With r2SCANh, we obtain for MnP-type CoP a bulk modulus of 208 GPa.
Calculations on hcp Ru in No. 194 with PET-OMat, Reuss's bound at 300 K, on a structure that the potential relaxed and DFT didn't yield a bulk modulus of 284 GPa. Experimentally, Ru (P63/mmc) has a bulk modulus of 320.8 GPa (298 K, isothermal).
Calculations on tetragonal Be4B in No. 129 with revPBE yield a bulk modulus of 134 GPa. In the lab, it shows a bulk modulus of 123 GPa (298 K, adiabatic).
Calculations on cubic CeSn3 in No. 221 with r2SCAN, Reuss's bound at 300 K yield a bulk modulus of 54 GPa. Measurements on CeSn3 (Pm-3m) find a bulk modulus of 55 GPa.
With BLYP, we obtain for cubic SnTe a bulk modulus of 33 GPa. In experiments on it, the bulk modulus is 43.5 GPa (cubic, 300 K).
With MS2, we obtain for rocksalt HfN in No. 225 a bulk modulus of 296 GPa. Measurements on it find a bulk modulus of 260 GPa.
With hybrid DFT (HSE06), we obtain for body-centered cubic Na a bulk modulus of 8 GPa. In experiments on it, the bulk modulus is 6.4 GPa (bcc).
With RPA, we obtain for AlTi4N3 MAX phase (r²SCAN-relaxed geometry) a bulk modulus of 206 GPa. In the lab, AlTi4N3 (P63/mmc) shows a bulk modulus of 216 GPa (MAX phase).
Calculations on orthorhombic CuSe3Br in No. 53 with revPBE+D3, Reuss's bound, as under hydrostatic pressure yield a bulk modulus of 26 GPa.
With r2SCAN+D4, we obtain for rutile-type MnF2 a bulk modulus of 99 GPa. When it is measured, the bulk modulus is 88.8 GPa (rutile, 300 K, adiabatic, Hill average of single-crystal constants, pulse ultrasonic).
With rev-vdW-DF2, we obtain for diopside (CaMgSi2O6) in C2/c a bulk modulus of 111 GPa. Experiment gives CaMgSi2O6 (C2/c) a bulk modulus of 104.1 GPa (monoclinic clinopyroxene, single crystal, 300 K, single-crystal XRD in diamond anvil cell).
With optB88-vdW, we obtain for CsH2PO4 in P21/m a bulk modulus of 26 GPa.